Simulation summary

Q: What does PBE give for ordered Mg<sub>0.5</sub>Zn<sub>0.5</sub>PC in Pmm2, orthorhombic (remark: doubtful)?
A: The DOS within ~0.2 eV of E<sub>F</sub> is 0.239 states/eV per atom.

Q: What does PET-OMat-S (machine-learned potential) give for Al<sub>2</sub>In<sub>5</sub>N<sub>7</sub> in C2, monoclinic (-0.8% biaxial strain in the (001) plane)?
A: The energy difference ΔE with respect to the unstrained lattice is 1.241 meV atom⁻¹ and the average in-plane stress (tensile positive) is -1.790 GPa.

Q: What does LAK give for CaH<sub>12</sub>O<sub>6</sub>I<sub>2</sub> in P321, trigonal (on the lattice of CaH12O6Br2)?
A: The electron band mass is 0.36 m_e.

Task: estimate the revPBE result for CuAu<sub>2</sub>Co in C2/m, monoclinic (at 3 GPa).
Answer: DOS within ~0.2 eV of E<sub>F</sub> 0.928 states/eV per atom, spin polarization near E<sub>F</sub> -70.41 % and maximum local spin moment 1.734 μ_B

Task: estimate the PBEsol result for SnPt<sub>2</sub>Co<sub>2</sub>Sb in R3m, rhombohedral.
Answer: crystal density 11.38 g/cm^3, avg. NN distance r<sub>NN</sub> 2.585 Å, cell length a 4.269 Å, lattice parameter c 20.76 Å and mean Co-site bond distance (CN = 4) 2.609 Å

Q: What does LAK give for ordered Si<sub>0.5</sub>Ge<sub>0.5</sub> in Pm, monoclinic?
A: The theoretical min. direct gap is 1.016 eV.

Q: What does PET-OMat-S (machine-learned potential) give for Ba<sub>2</sub>PCl in R-3m, rhombohedral (+1.6% uniaxial strain along [11-20])?
A: The mean atomic volume is 37 A^3/atom.
Measurements on unstrained Ba2PCl (R-3m) find a volume of 35.15 Å³/atom (diffraction).

Q: What does GFN1-xTB (tight binding) give for GeSi<sub>2</sub> in Imm2, orthorhombic (remark: without LO-TO splitting)?
A: The highest phonon wavenumber at q = 0 (without LO–TO splitting) is 433 cm⁻¹.

Q: What does PET-OMat-S (machine-learned potential) give for W<sub>7</sub>TaN<sub>8</sub> in Fmm2, orthorhombic?
A: The Hill shear modulus is 144.1 GPa and the polycrystalline Young's modulus (Hill) is 381.3 GPa.

Q: What does PBE give for VScSi<sub>2</sub> in Pmc2<sub>1</sub>, orthorhombic (+4.5% uniaxial strain along [001])?
A: The mean atomic volume is 16 A^3/atom.

Q: What does ADP (force field) give for TaCu in C2/m (-1.5% uniaxial strain along [100]) (remark: doubtful: it relaxed to a cell whose proportions differ from the given one's by over 8%)?
A: The mean atomic volume is 16 A^3/atom.

Q: What does PBE give for VMnSr<sub>2</sub>O<sub>6</sub> in P4/mmm, tetragonal?
A: The mean atomic volume is 11 A^3/atom.